Simulation summary

Crystal  Space group  System  Theory  Remark  Result  expt.
LiHfZr2  Pmm2  under an applied pressure of 6 GPa  r2SCAN  -  density of electronic states g(E) within roughly 0.2 eV on either side of the Fermi level 1.014 states/eV per atom; ⟨vF⟩ 2.718 10⁵ m/s  -
CoCuSn2  P-3m1  -  PBEsol  -  mean atomic volume 17.3 Å³ per atom  -
Pb3Zn2S3Se2  Cm  -  PET-OMat-S (machine-learned potential)  -  ΔEf -0.55 eV atom⁻¹  -
ordered PbGe0.5Si0.5O4  Cmm2  constrained to the Sn2GeSiO8 lattice  PBEsol  without LO-TO splitting  highest phonon wavenumber at q = 0 (without LO–TO splitting) 845 cm-1  -
ordered Si0.5Ge0.5  Imm2  -  PBEsol  -  longest Si bond length in the first coordination shell 2.422 angstrom  -
Ge2BiSbS5  R3m  -  optB88-vdW  -  mean atomic volume 24.7 Å³ per atom  -
HgS  F-43m  constrained to the HgSe lattice  r2SCAN  -  compression modulus 30 GPa  HgS (P3221): bulk modulus = 19.4 GPa (powder, high-pressure X-ray diffraction to 20 GPa)
wurtzite BAs  P63mc  +2.4% biaxial strain in the (0001) plane  GFN1-xTB (tight binding)  -  strain energy 18.25 meV/atom; mean in-plane stress (negative in compression) 8.838 GPa  -
CuRh2O4  Fd-3m  -  PBE  -  highest spin moment of any atom 0.303 μ_B  CuRh2O4 (I41/amd): ordered moment = 0.56 μB (for Cu, reduced by quantum fluctuations, at 4 K, by neutron diffraction, on a powder)
Bi3AsSeTe5  Cm  -  r2SCAN  -  ΔEf -0.21 eV atom⁻¹  -
TiSi3O8  P3m1  -  SevenNet-l3i5 (machine-learned potential)  -  ΔEf -2.83 eV atom⁻¹  -
Hg3SeTe2  P-3m1  under an applied pressure of 1 GPa  WC  doubtful  density of electronic states g(E) within roughly 0.2 eV on either side of the Fermi level 0.530 states/eV per atom  -